Simulation summary

Q: What does PBE give for Cu3TaAs2I2 [Cmm2] (-1.5% biaxial strain in the (010) plane)?
A: The electron effective mass is 0.89 electron masses.

Q: What does revPBE give for cubic Rb<sub>2</sub>TaNbS<sub>6</sub> [No. 225] (on the lattice of K2TaNbS6)?
A: The calculated band gap is 0.00 eV.

Task: estimate the r2SCAN+D3(BJ) result for a sheet of Bi2S3.
Answer: ionization energy 6.11 eV

Q: What does PBEsol give for monoclinic In<sub>2</sub>GeSiO<sub>7</sub> [No. 8] (-1% uniaxial strain along [100]) (remark: doubtful)?
A: The hole mass (harmonic mean over directions) is 2.124 m_e.

Q: What does PBEsol give for tetragonal TiTaRu<sub>2</sub> [No. 123] (remark: doubtful: it includes the strain energy of another functional's geometry)?
A: The formation energy is -0.52 eV per atom.

Q: What does r²SCAN give for orthorhombic HfVSi<sub>2</sub> [No. 47]?
A: The transverse speed of sound in a polycrystal is 2.866 km/s and the elastic Debye temperature is 386.4 K.

Q: What does LDA give for monoclinic lanthanum yttrium oxide [No. 8] (+2% biaxial strain in the (001) plane)?
A: The energy relative to the unstrained cell is 8.716 meV/atom and the mean in-plane stress, positive in tension is 4.850 GPa.

Task: estimate the MACE-MPA-0 (machine-learned potential) result for rhombohedral SrPbSe<sub>2</sub> [No. 166].
Answer: volume 31.0 Å³ per atom

Task: estimate the Tersoff (force field) result for wurtzite SiGe [P63mc] (+2.4% uniaxial strain along [11-20], other dimensions held) (remark: without LO-TO splitting).
Answer: highest zone-center phonon 437 cm⁻¹
Experiment gives Si0.5Ge0.5 (diamond-type random alloy, Fd-3m) a highest zone-centre phonon of 490 cm⁻¹ (film, 300 K, Raman scattering).

Q: What does MACE-MPA-0 (machine-learned potential) give for HfAu [Pm-3m]?
A: The formation energy is -0.42 eV per atom.

Task: estimate the PBE result for a sheet of TiSSe.
Answer: density of states within about 0.2 eV of the Fermi level 0.232 states/eV per atom

Q: What does PBEsol give for LiCu2 [P-3m1] (on the lattice of LiAg2) (remark: without LO-TO splitting)?
A: The highest zone-center phonon is 181 cm⁻¹.

Task: estimate the GFN1-xTB (tight binding) result for a 2D sheet of tungsten disulfide (remark: without LO-TO splitting).
Answer: highest zone-center phonon 450 cm⁻¹

Task: estimate the MACE-MPA-0 (machine-learned potential) result for orthorhombic ZrGeSi<sub>2</sub>O<sub>8</sub> [No. 35].
Answer: shear modulus (Hill average) 139.4 GPa and Young's modulus (Hill average) 346.4 GPa

Task: estimate the SevenNet-l3i5 (machine-learned potential) result for h-scandium nitride.
Answer: volume 13.6 Å³ per atom
When ScN (Fm-3m) is measured, the volume is 11.46 Å³/atom (diffraction).

Q: What does r²SCAN give for monoclinic Ni<sub>2</sub>Cu<sub>3</sub> [No. 12] (-4.5% biaxial strain in the (001) plane)?
A: The lattice constant a is 7.497 Å, the lattice constant b is 3.383 Å, the lattice constant c is 5.519 Å, the density is 9.670 g/cm³, the mean distance to the nearest neighbour is 2.386 Å and the shortest distance from Cu to its first shell of neighbours is 2.393 Å.

Q: What does LDA+U give for cubic KLaZr<sub>2</sub>O<sub>6</sub> [No. 225]?
A: The calculated band gap is 2.59 eV.

Q: What does r²SCAN give for rhombohedral HfWCSi [No. 160] (+0.8% biaxial strain in the (0001) plane)?
A: The volume is 14.3 Å³ per atom.

Task: estimate the MACE-MPA-0 (machine-learned potential) result for BaB2S4 [Cc] (+2.4% biaxial strain in the (100) plane).
Answer: energy relative to the unstrained cell 4.398 meV/atom and mean in-plane stress, positive in tension 1.287 GPa

Q: What does rev-vdW-DF2 give for orthorhombic Sr<sub>2</sub>Pb<sub>2</sub>O<sub>3</sub>S [No. 42]?
A: The calculated smallest direct gap is 0.639 eV.

Q: What does LDA give for monoclinic SiGe<sub>5</sub>N<sub>8</sub> [No. 6] (-0.5% uniaxial strain along [010]) (remark: doubtful)?
A: The hole mass (harmonic mean over directions) is 5.834 m_e.

Task: estimate the AM05 result for orthorhombic Mn<sub>2</sub>CoNi [No. 47] (+2% biaxial strain in the (001) plane, other dimensions held).
Answer: magnetic moment 0.00 μB per atom

Task: estimate the PBE result for tetragonal Ba<sub>3</sub>Ti<sub>2</sub>SnO<sub>9</sub> [No. 123] (+1.6% biaxial strain in the (100) plane) (remark: doubtful).
Answer: hole mass (harmonic mean over directions) 1.304 m_e

Task: estimate the PBE+U result for SrCr2Nb2O9 [Cmc21].
Answer: lattice constant a 24.20 Å, lattice constant b 5.609 Å and lattice constant c 5.551 Å

Task: estimate the PBE result for In2CO [Fd-3m].
Answer: energy relative to the R-3m order 13.32 meV/atom

Q: What does r²SCAN give for rhombohedral Ti<sub>2</sub>CN [No. 166]?
A: The density of states within about 0.2 eV of the Fermi level is 0.322 states/eV per atom and the mean Fermi velocity is 6.172 10⁵ m/s.

Task: estimate the rSCAN result for Te [Pm-3m] (-2% biaxial strain in the (001) plane).
Answer: density of states within about 0.2 eV of the Fermi level 0.536 states/eV per atom, mean Fermi velocity 15.85 10⁵ m/s, energy relative to the unstrained cell 9.837 meV/atom and mean in-plane stress, positive in tension -2.100 GPa

Task: estimate the PW91 result for tetragonal cadmium diarsenide [No. 98].
Answer: lowest optical phonon at the zone centre (negative if imaginary) 47.10 cm⁻¹

Q: What does PBE0 give for tetragonal Hf<sub>3</sub>ZrO<sub>8</sub> [No. 115]?
A: The calculated band gap is 6.86 eV.

Task: estimate the r²SCAN result for In [I4/mmm].
Answer: volume 26.3 Å³ per atom
As measured, it has a volume of 25.49 Å³/atom (diffraction).

Task: estimate the PET-OMAD-S (machine-learned potential) result for hexagonal Zr<sub>3</sub>Bi [No. 194].
Answer: formation energy -0.28 eV per atom

Task: estimate the PBE result for monoclinic TiTaMo<sub>4</sub> [No. 10] (-1.5% biaxial strain in the (001) plane).
Answer: density of states within about 0.2 eV of the Fermi level 0.821 states/eV per atom, energy relative to the unstrained cell 7.257 meV/atom and mean in-plane stress, positive in tension -4.734 GPa